With r2SCAN0, we obtain for orthorhombic barium chloride a volume of 29.5 Å^3/atom. In the lab, BaCl2 (Pnma) shows a volume of 29.24 Å³/atom (diffraction).
Calculations on Li3Si in P4_2/mnm with DFT (PBE) yield a volume of 18.6 Å^3/atom.
Calculations on Fe4NiP in Cmmm with r2SCAN meta-GGA yield a total magnetic moment per atom of 1.81 μB per atom.
Calculations on HfAs2O6F2 in P-3 with r2SCAN+rVV10 yield a volume of 15.1 Å^3/atom.
Calculations on ZrCrB4 in Cmmm with r2SCAN meta-GGA yield a site magnetic moment (max.) of 1.30 Bohr magnetons, a net magnetization of 0.00 T, an unsigned degree of spin polarisation at E_F of 0.0 % and a magnetic energy difference ΔE = E_other − E_FM (lowest-energy other order) of -27 meV per magnetic atom.
With DFT (PBE), we obtain for AgScSe2 in R3m a density of 5.33 g/cc, an E_compound − E_competing phases of 11 meV per atom and a cohesion energy of 4.07 eV per atom. In experiments on AgScSe2 (orthorhombic, AgErSe2 type, P212121), the density is 5.33 g/cm³ (X-ray density).
With r2SCAN+rVV10, we obtain for 1T-lithium vanadium disulfide a site magnetic moment (max.) of 1.61 Bohr magnetons, a net magnetization of 0.00 T and an unsigned degree of spin polarisation at E_F of 0.0 %.
With r2SCAN meta-GGA, we obtain for Ba3Al4 in I4/mmm a theoretical band-gap energy of 0.00 eV.
Calculations on KClF2 in I4/mcm with diffusion Monte Carlo on cohesion (with LDA's fixed nodes) yield an E_coh (DMC) of 2.57 eV per atom.
With DFT-LDA, we obtain for cubic dicalcium silicide (compare: structure) a V_LDA of 28.62 Å^3/atom and an E_form calculated within the LDA of -0.491 eV per atom. Experimentally, Ca2Si (Pnma) has a formation enthalpy of -168 kJ/mol (powder, 298 K, Knudsen effusion mass spectrometry and microbalance).
Calculations on AuInP2 in C222_1 with HSE06 hybrid DFT yield a theoretical minimum direct energy gap of 2.54 eV.
With HSE06 hybrid DFT, we obtain for Sr2CuTaO6 in C2/m a theoretical band-gap energy of 2.49 eV.